Within MACE-MPA-0 (machine-learned potential), tetragonal ZrSiS (No. 129) (biaxial ε_∥ = -1%, (001) plane) is found to have an average volume per atom of 17 A^3/atom. When unstrained ZrSiS (P4/nmm) is measured, the volume is 16.86 Å³/atom (diffraction).
Within DFT-LDA, hexagonal NiPtCo6 (No. 187) (+2% axial strain in the [11-20] direction) is found to have an electronic density of states near the Fermi level (within about 0.2 eV) of 0.740 states/eV per atom, a spin polarisation in the vicinity of the Fermi level of -51.02 % and a maximum site-projected spin moment of 1.676 μB.
Within GGA-PBEsol, Nd2ZnO4 (I4/mmm) is found to have a theoretical density of 7.514 g/cm³, an average nearest-neighbor distance of 2.169 angstrom, a lattice parameter a of 3.957 angstrom, a c lattice constant of 11.80 angstrom and an average nearest-neighbor distance at the 4-coordinate Zn site of 1.978 angstrom.
TaCoAl (Cmmm) was studied in MACE-MPA-0 (machine-learned potential) (remark: without LO-TO splitting), where its maximum zone-center phonon frequency (no LO-TO splitting) equals 335 cm⁻¹.
Within MACE-MPA-0+D3(BJ) (machine-learned potential), rhombohedral Ga2TeSe (No. 160) (biaxial ε_∥ = -1%, (0001) plane) is found to have an average volume per atom of 27 A^3/atom.
Within DFT-LDA, TiGe (P63/mmc) (started as P63/mmc) is found to have an E_form of -0.2 eV per atom.
Within BLYP, NiAs-type CrTe (No. 194) (biaxial ε_∥ = -1%, (0001) plane) is found to have an average volume per atom of 25 A^3/atom. Measurements on unstrained CrTe (P63/mmc) find a volume of 21.31 Å³/atom (diffraction).
Within GGA-PBEsol, CrW2CN2 (Amm2) (-0.5% uniaxial strain along [100]) is found to have a lattice parameter a of 2.748 angstrom, a b-axis lattice constant of 2.831 angstrom, a c lattice constant of 14.58 angstrom, a theoretical density of 13.46 g/cm³, an average nearest-neighbor distance of 2.120 angstrom and a shortest C nearest-neighbour distance of 2.155 angstrom.
trigonal Hg4S2SeTe (No. 156) (ordered, space group P3m1, 10% unlike pairs) was studied in Stillinger-Weber (force field), where its E − E(P3m1 order, 20% unlike pairs) equals 0.083 meV per atom.
Ge3N4 (I-43d) (-0.75% biaxial strain in the (111) plane) was studied in PBE0@PBE, where its theoretical E_g equals 4.2 eV.
Within GGA-PBEsol, triclinic HFeO2 (No. 2) is found to have a m_h* (harmonic average over directions) of 1.044 mₑ and a maximum site-projected spin moment of 3.625 μB. In the lab, HFeO2 (α (goethite), Pnma) shows an ordered moment of 4 μB (for Fe).
Within r²SCAN, Mn (Im-3m) (remark: not the ground state) is found to have an electronic density of states near the Fermi level (within about 0.2 eV) of 1.878 states/eV per atom, an average Fermi velocity of 2.443 10⁵ m/s, a spin polarisation in the vicinity of the Fermi level of 76.28 %, an elastic stiffness constant C11 of 99.16 GPa, an elastic stiffness constant C12 of 346.0 GPa and an elastic stiffness constant C44 of 149.7 GPa.
ZrW3O8 (P1) (on the lattice of Hf3ZrO8) was studied in GGA-PBEsol, where its average nearest-neighbor distance equals 2.059 angstrom and its average nearest-neighbor distance at the 7-coordinate W site equals 2.114 angstrom.
Within GGA-PBE, rhombohedral NiPtZn4Li2 (No. 166) is found to have a theoretical density of 8.145 g/cm³, an average nearest-neighbor distance of 2.546 angstrom, a lattice parameter a of 4.239 angstrom, a c lattice constant of 20.80 angstrom and an average nearest-neighbor distance at the 8-coordinate Zn site of 2.599 angstrom.
Within GGA-PBE, orthorhombic TiZrGe2 (No. 51) is found to have an E_form of -0.5 eV per atom.
orthorhombic SnSi11 (No. 21) (biaxial ε_∥ = -1.5%, (001) plane) was studied in r²SCAN (remark: doubtful), where its strain energy equals 5.540 meV per atom.